1. monoclinic HfTaTeSSe2 (#12): rev-vdW-DF2 average DOS within approximately ±0.4 eV of the Fermi level 0.408 states/eV per atom
2. monoclinic ordered Hf2.5Ti1.5Ta3 (#6), at the lattice parameters of Hf5Ti3Mo6: DFT-HSE06 average DOS within approximately ±0.4 eV of the Fermi level 0.877 states/eV per atom
3. rhombohedral Hg5Cd2Te7 (#166): WC average DOS within approximately ±0.4 eV of the Fermi level 0.474 states/eV per atom
4. orthorhombic TaCo6Si5 (#65), at a pressure of 6 GPa: r²SCAN+rVV10 average DOS within approximately ±0.4 eV of the Fermi level 0.627 states/eV per atom
5. trigonal ordered TaReS0.5Te3.5 (#156), at the lattice parameters of V2Re2STe7: DFT-HSE06 average DOS within approximately ±0.4 eV of the Fermi level 0.330 states/eV per atom, spin polarisation in the vicinity of the Fermi level 30.60 %, maximum local spin moment 0.949 μ_B
6. monoclinic NbV7B8 (#5): DFT-r2SCAN average DOS within approximately ±0.4 eV of the Fermi level 0.340 states/eV per atom
7. monoclinic ordered PtS1.25Te0.75 (#6), shear strain of +1.5% between the [100] and [010] directions: rev-vdW-DF2 average DOS within approximately ±0.4 eV of the Fermi level 0.313 states/eV per atom, energy relative to the unstrained structure 0.839 meV atom⁻¹, shear stress component 0.867 GPa
8. trigonal PtNi8CuSn2 (#156): DFT-HSE06 average DOS within approximately ±0.4 eV of the Fermi level 0.609 states/eV per atom
9. triclinic C20H16Br4InS8Se8 (#2): r²SCAN+D4 average DOS within approximately ±0.4 eV of the Fermi level 0.069 states/eV per atom
10. orthorhombic MnAl6 (#63), shear strain of +1.2% between the [001] and [100] directions: r²SCAN-L average DOS within approximately ±0.4 eV of the Fermi level 0.337 states/eV per atom
11. monoclinic VAu4 (#12): DFT-HSE06 average DOS within approximately ±0.4 eV of the Fermi level 0.229 states/eV per atom, maximum local spin moment 2.564 μ_B [lab value: VAu4 (I4/m): ordered moment 1 μB (for V, pulsed-field magnetization)]
12. orthorhombic MnFeCd (#62): DFT-HSE06 average DOS within approximately ±0.4 eV of the Fermi level 0.301 states/eV per atom, spin polarisation in the vicinity of the Fermi level -19.41 %, maximum local spin moment 4.327 μ_B
13. tetragonal Ba6Bi3N2 (#139): vdW-DF2 average DOS within approximately ±0.4 eV of the Fermi level 1.244 states/eV per atom
14. Sc6AlGaO (P42/mmc): HSE03+SOC average DOS within approximately ±0.4 eV of the Fermi level 0.866 states/eV per atom
15. tetragonal ordered Sr3Al0.5Ga0.5O (#123), P4/mmm chemical order, 33% hetero-pairs: DFT (LDA) average DOS within approximately ±0.4 eV of the Fermi level 0.712 states/eV per atom
16. ZrMo3V2N6 (P3m1): DFT-PBEsol average DOS within approximately ±0.4 eV of the Fermi level 0.434 states/eV per atom
17. orthorhombic IrIn2 (#70): DFT-PBEsol average DOS within approximately ±0.4 eV of the Fermi level 0.534 states/eV per atom
18. orthorhombic Nb3HfO8 (#47): DFT (LDA) average DOS within approximately ±0.4 eV of the Fermi level 0.466 states/eV per atom
19. orthorhombic VPdPt (#42): DFT-PBEsol average DOS within approximately ±0.4 eV of the Fermi level 0.758 states/eV per atom, energy relative to the Pmmm ordering -5.353 meV atom⁻¹
20. hexagonal Nb2NiAl3 (#194), +2.4% isotropic strain within the (10-10) plane: DFT-PBEsol average DOS within approximately ±0.4 eV of the Fermi level 0.528 states/eV per atom, energy relative to the unstrained structure 17.86 meV atom⁻¹, mean in-plane normal stress in the tension-positive convention 8.007 GPa
21. orthorhombic HfCoGe (#62), +1.2% isotropic strain within the (001) plane: DFT-r2SCAN (remark: doubtful: the average over energy may be far from the value at the Fermi level itself, and can even change the other way) average DOS within approximately ±0.4 eV of the Fermi level 0.658 states/eV per atom
22. YMnFeSi2 (F222): DFT (LDA) average DOS within approximately ±0.4 eV of the Fermi level 0.858 states/eV per atom, spin polarisation in the vicinity of the Fermi level -31.28 %, maximum local spin moment 1.673 μ_B
23. orthorhombic ZrPtGe (#62), +1% isotropic strain within the (001) plane: DFT-r2SCAN average DOS within approximately ±0.4 eV of the Fermi level 0.252 states/eV per atom, energy relative to the unstrained structure 3.089 meV atom⁻¹, mean in-plane normal stress in the tension-positive convention 2.972 GPa
24. orthorhombic TiRu6Si5 (#65), ε = +1% along [010], all other strain components zero: DFT-PBEsol average DOS within approximately ±0.4 eV of the Fermi level 0.205 states/eV per atom, energy relative to the unstrained structure 1.653 meV atom⁻¹, tension-positive uniaxial stress 4.144 GPa